Calculated properties

crystal	space group	functional	compression modulus [GPa]	experiment
tetragonal GaCoMn	I4mm, no. 107	DFT-r2SCAN	157	-
tetragonal Cd2GeSiAs4	I-4, no. 82	r2SCAN+rVV10	67	-
tetragonal CuRuCaGe2	I-4m2, no. 119	DFT-r2SCAN	98	-
hexagonal LaK3Te2O9	P6_3/mmc, no. 194	DFT-r2SCAN	90	-
PuAs	Fm-3m	r2SCAN+rVV10	68	bulk modulus 69 GPa
tetragonal Al9ZnMg2	P4/mmm, no. 123	DFT-r2SCAN	79	-
tetragonal AuPtPdFe	P4mm, no. 99	DFT-r2SCAN	184	-
ScMo2Al	P4mm	DFT-r2SCAN	141	-